DFT results

DFT-HSE06 gives the (010) surface of CdHg$_{2}$S$_{3}$ (cadmium mercury sulfide) in No. 9 (18.6 Å thick) a calculated band gap of 1.32 eV.

DFT-PBEsol predicts that the (100) surface of Mg2Ru2P in P4/mbm (9.0 Å film) has a calculated band gap of 0.00 eV.

DFT-PBEsol predicts that the (001) surface of Pd$_{4}$Au$_{2}$Cu$_{5}$ intermetallic in No. 12 (11.6 Å thick) has a calculated band gap of 0.00 eV.

DFT-HSE06 gives the ordered Hf$_{0.5}$Zr$_{0.5}$Ga (110) surface in No. 109 (6.8 Å thick) a calculated band gap of 0.00 eV.

DFT-r2SCAN predicts that the (10-10) surface of BaPt$_{3}$ intermetallic in No. 166 (6.6 Å thick) has a calculated band gap of 0.00 eV.

DD-r²SCANH predicts that InGaSe3 in Cc has a calculated band gap of 1.95 eV.

DFT-HSE06 predicts that the (100) surface of LaTiO3 in C2/m (13.1 Å film) (remark: doubtful) has a calculated band gap of 0.33 eV. When bulk LaTiO3 (perovskite) is measured, the band gap is 0.2 eV (Mott insulator).

LAK predicts that In$_{4}$AlGaP$_{4}$Sb$_{2}$ in No. 8 has a calculated band gap of 1.30 eV.

B1WC predicts that Ag$_{4}$Hg$_{2}$Sn$_{2}$SeS$_{7}$ in No. 1 has a calculated band gap of 0.94 eV.

DFT-HSE06 gives the (001) surface of CsAgCl$_{2}$ (cesium silver chloride) in No. 63 (5.5 Å thick) a calculated band gap of 4.27 eV. Experiment gives bulk CsAgCl2 (Cmcm) a band gap of 4.17 eV (powder, UV-vis absorption).

DFT-HSE06 predicts that the (110) surface of Ba$_{8}$ZnGa$_{2}$ intermetallic in No. 12 (11.0 Å thick) has a calculated band gap of 0.00 eV.

DFT (LDA) predicts that the (100) surface of HfAgZn in P4/nmm (7.8 Å film) has a calculated band gap of 0.00 eV.

HSE12s gives FeIr$_{5}$ intermetallic in No. 8 a calculated band gap of 0.00 eV.

DFT-PBEsol gives a Rb2RuCl5Br(1 0 0) slab in No. 107 (14.1 Å slab) (remark: doubtful) a calculated band gap of 0.00 eV.

AM05 predicts that the (010) surface of HfNb$_{2}$MoC$_{4}$ (hafnium niobium molybdenum carbide) in No. 12 (7.9 Å thick) has a calculated band gap of 0.00 eV.

DFT-PBEsol predicts that a (10-10)-oriented film of Ca$_{2}$MgRh$_{3}$ intermetallic (~10 Å thick, indexed on the ordered crystal's axes) has a calculated band gap of 0.00 eV.